First-principles data

Task: estimate the PET-OMat-S (machine-learned potential) result for YScBN3 [P3m1].
Answer: volume 10.5 Å³/atom

Q: What does LDA give for MnTe [P63/mmc]?
A: The formation energy is -0.03 eV/atom.
In the lab, it shows a formation enthalpy of -108.7 kJ/mol (298 K).

Task: estimate the PBEsol result for PdNi5Al6 [C2/m].
Answer: shortest distance from Ni to its first shell of neighbours 2.472 Å and longest distance from Ni to its first shell of neighbours 2.530 Å

Q: What does PBEsol give for ZrTiSi2 [Pmn21] (-0.5% biaxial strain in the (001) plane)?
A: The longest distance from Si to its first shell of neighbours is 2.915 Å and the strain normal to the (001) plane is 0.260 %.

Task: estimate the Stillinger-Weber (force field) result for Hg3S2Se [P3m1] (at 6 GPa).
Answer: volume 24.0 Å³/atom

Q: What does PBE+D3 give for Cd2SeTe [P3m1] (ε_biax = +3% in the (0001) plane)?
A: The lowest optical phonon at the zone centre (negative if imaginary) is 24.90 cm⁻¹.

Task: estimate the LDA result for FeF3 [Pm-3m] (-0.8% biaxial strain in the (001) plane).
Answer: volume 13.4 Å³/atom
When unstrained FeF3 (R-3c) is measured, the volume is 12.98 Å³/atom (diffraction).

Q: What does PBE give for Pb2TiNbO6 [P4/mmm]?
A: The density of states within about 0.2 eV of the Fermi level is 0.234 states/eV per atom.

Q: What does LDA give for ScGaN2 [P4/mmm] (remark: doubtful: it includes the strain energy of another functional's geometry)?
A: The energy relative to the R-3m order is 61.30 meV/atom.

Q: What does Tersoff (force field) give for Ge5Si3 [P3m1] (+1% biaxial strain in the (0001) plane)?
A: The lowest optical phonon at the zone centre (negative if imaginary) is 77.97 cm⁻¹.

Q: What does HSEsol give for TaNbSb2 [P1] (Cm order) (remark: doubtful: it includes the strain energy of another functional's geometry)?
A: The energy relative to the Imm2 order is 1.546 meV/atom.

Task: estimate the rSCAN result for rock-salt GeSe [Fm-3m].
Answer: formation energy -0.14 eV/atom
When GeSe (Pnma) is measured, the formation enthalpy is -50.3 kJ/mol (298.15 K, fluorine combustion calorimetry).

Q: What does r²SCAN give for ZrHf3Si4 [Pm]?
A: The volume is 17.1 Å³/atom.

Task: estimate the PBE+D3 result for ZnAuInO4 [R3m] (remark: doubtful: it includes the strain energy of another functional's geometry).
Answer: formation energy -0.85 eV/atom

Q: What does PBE+U give for BaLaCr2O6 [Pmn21]?
A: The volume is 12.4 Å³/atom.

Task: estimate the PBEsol result for hexagonal WN [P-6m2].
Answer: volume 10.1 Å³/atom
Measurements on WN (P-6m2) find a volume of 10.23 Å³/atom (diffraction).